Simulation summary

We ran DFT (PBE) on Rb2Sn4Cl5Br5 (Cm) and found that its heat of formation is -1.23 eV atom⁻¹.
When In8N2SbPAs4 (P1) is calculated with DFT (PBEsol), the heat of formation is 0.02 eV atom⁻¹.
We ran DFT (PBEsol) on ordered SnS0.25Se1.75 (C2) (remark: doubtful: it includes the strain energy of another functional's geometry) and found that its heat of formation is -0.27 eV atom⁻¹.
When Ti2Ga (P63/mmc) is calculated with DFT (PBE) (remark: doubtful: it includes the strain energy of another functional's geometry), the heat of formation is -0.40 eV atom⁻¹. Measurements on it find a formation enthalpy of -0.404 eV per atom (give or take 0.015, by high-temperature direct synthesis calorimetry).
When In4S3 (Pnnm) is calculated with SevenNet-0 (machine-learned potential), the heat of formation is -0.45 eV atom⁻¹.
We ran MACE-MPA-0 (machine-learned potential) on ordered Mg0.75Cd0.25 (Pm-3m) and found that its heat of formation is -0.06 eV atom⁻¹. In the lab, Mg3Cd (D019, P63/mmc) shows a formation enthalpy of -22 kJ/mol.
When zinc blende gallium nitride (F-43m) is calculated with MACE-MPA-0 (machine-learned potential), the heat of formation is -0.52 eV atom⁻¹. When GaN (P63mc) is measured, the formation enthalpy is -37.7 kcal/mol (standard heat of formation extracted from N2 equilibrium pressure curve, equilibrium N2 pressure).
We ran DFT (PBE) on ordered GaSb0.75As0.25 (P-43m) and found that its heat of formation is -0.19 eV atom⁻¹.